| formula | space group | case | observed | method | remark | result |
|---|---|---|---|---|---|---|
| LaFBrI | R3m | - | - | LDA | - | calculated energy band gap 2.8 eV |
| Au3Ni | P4/mmm, No. 123 | -1.5% (001) biaxial strain | - | r2SCAN | without LO-TO splitting | highest optical phonon frequency at Γ 212 cm-1 |
| Ag3CoLa2Si4 | C222, No. 21 | - | - | SevenNet-0 (machine-learned potential) | not the ground state | bulk modulus 97 GPa |
| LiSe2Zr | P-3m1, No. 164 | - | - | LDA | without LO-TO splitting | highest optical phonon frequency at Γ 343 cm-1 |
| PtSb2 | Fm-3m | - | - | rev-vdW-DF2 | doubtful | average electron speed at the Fermi level 7.133 10⁵ m/s |
| AsCaClMg | R-3m, No. 166 | - | - | HSE06+D3 | - | V/N 25 Å3/atom |
| ordered PtSe0.75S0.25 | I-42m, No. 121 | - | - | HSE06 | - | E_f -0.5 eV/atom |
| AlIn2N4Sc | C2/m, No. 12 | - | - | PBEsol | - | V/N 11 Å3/atom |
| D019 Fe3Sn | P6_3/mmc, No. 194 | -1.2% (0001) biaxial strain | unstrained Fe3Sn (P63/mmc): volume = 13.98 Å³/atom (diffraction) | MACE-MPA-0 (machine-learned potential) | - | V/N 14 Å3/atom |
| Ag3HfKSe4 | P-43m, No. 215 | - | - | PET-OMat-S (machine-learned potential) | without LO-TO splitting | highest optical phonon frequency at Γ 243 cm-1 |
| Hf2RhTi | P4/mmm, No. 123 | in the Hf2ZrRh lattice | - | r2SCAN | - | average distance from each atom to its closest neighbor 2.907 angstrom; average distance from the Ti site to its 14 nearest neighbors 3.207 angstrom |
| Ta3V2 | Fmmm, No. 69 | - | - | N12 | - | V/N 16 Å3/atom |